- rocksalt lead(II) telluride (Fm-3m, no. 225): B3LYP elastic stiffness constant C33 91.7 GPa, elastic stiffness constant C44 15.5 GPa, elastic stiffness constant C66 15.5 GPa [expt.: C44 13.22 GPa (single crystal, 300 K)]
- rocksalt rubidium iodide (Fm-3m, no. 225): r2SCAN+D4 elastic stiffness constant C33 29.7 GPa, elastic stiffness constant C44 2.9 GPa, elastic stiffness constant C66 2.9 GPa [expt.: C44 2.79 GPa (cubic, single crystal, 260 K)]
- CaSnO3 (Pnma): BEEF-vdW elastic stiffness constant C33 229 GPa, elastic stiffness constant C44 71.0 GPa, elastic stiffness constant C66 86.2 GPa
- tungsten tetraboride (P63/mmc, no. 194): r2SCANh elastic stiffness constant C33 1044 GPa, elastic stiffness constant C44 182 GPa, elastic stiffness constant C66 234 GPa
- rocksalt table salt (Fm-3m, no. 225): revTPSS elastic stiffness constant C33 51.5 GPa, elastic stiffness constant C44 12.3 GPa, elastic stiffness constant C66 12.3 GPa [expt.: C44 12.6 GPa (single crystal, 298 K, adiabatic), C66 12.8 GPa (single crystal)]
- rocksalt europium(II) selenide (Fm-3m, no. 225): LAK elastic stiffness constant C33 106 GPa, elastic stiffness constant C44 24.1 GPa, elastic stiffness constant C66 24.1 GPa [expt.: C44 22.8 GPa (NaCl type, single crystal)]
- BaV6O11 (P63/mmc, no. 194): revPBE+D3 elastic stiffness constant C33 285 GPa, elastic stiffness constant C44 91.3 GPa, elastic stiffness constant C66 94.6 GPa
- filled skutterudite LaFe4Sb12: LDA elastic stiffness constant C33 230 GPa, elastic stiffness constant C44 50.1 GPa, elastic stiffness constant C66 50.1 GPa